C24H16 in P2_1 (external pressure of 4 GPa) was studied in HSE06+D3(BJ), where its computed energy gap equals 1.06 eV. Experiment gives C24H16 (P21) an optical gap of 2.21 eV (film, UV-vis absorption onset). Within r2SCAN, Ag2Li7Mg5Ni4 in Cm (biaxially strained by -0.5% in the (001) plane) is found to have a computed energy gap of 0.00 eV. Within HSE12, Ni3PdPt2 in P3m1 is found to have a computed energy gap of 0.00 eV. Within r2SCAN, barium nickel trioxide in P6_3mc (biaxially strained by -1% in the (10-10) plane) is found to have a computed energy gap of 1.58 eV. Within PBEsol+D3(BJ), C22H4F8O2 in P-1 is found to have a computed energy gap of 1.74 eV. Within HSE06, silver gallium diselenide in Fdd2 is found to have a computed energy gap of 1.42 eV. In the lab, AgGaSe2 (I-42d) shows a band gap of 1.77 eV (optical transmission edge). Within r2SCAN, AsBiSc2 in P4/mmm is found to have a computed energy gap of 0.00 eV. Cs4CuRbSb2 in R-3m was studied in r2SCAN, where its computed energy gap equals 1.07 eV. Within HSE06, Cu3Au-type Cu3Pd (-1% uniaxial strain parallel to [111]) is found to have a computed energy gap of 0.00 eV. Experiment gives unstrained Cu3Pd (Fm-3m) a band gap of 0 eV (a metal, no gap). Within PBEsol, Al5N2PAs2 in R3m (R3m order with 40% unlike pairs) is found to have a computed energy gap of 0.00 eV. Within DD-r²SCANH, MgPb2Se3 in Immm is found to have a computed energy gap of 1.14 eV. Within GW (G0W0@HSE06), ordered Si0.5Ge0.5 in P3m1 is found to have a computed energy gap of 1.30 eV. In experiments on Si0.5Ge0.5 (alloy, amorphous), the optical gap is 1.43 eV (film, hydrogenated a-Si,Ge:H, about 50 at.% Ge, magnetron sputtered, Tauc plot).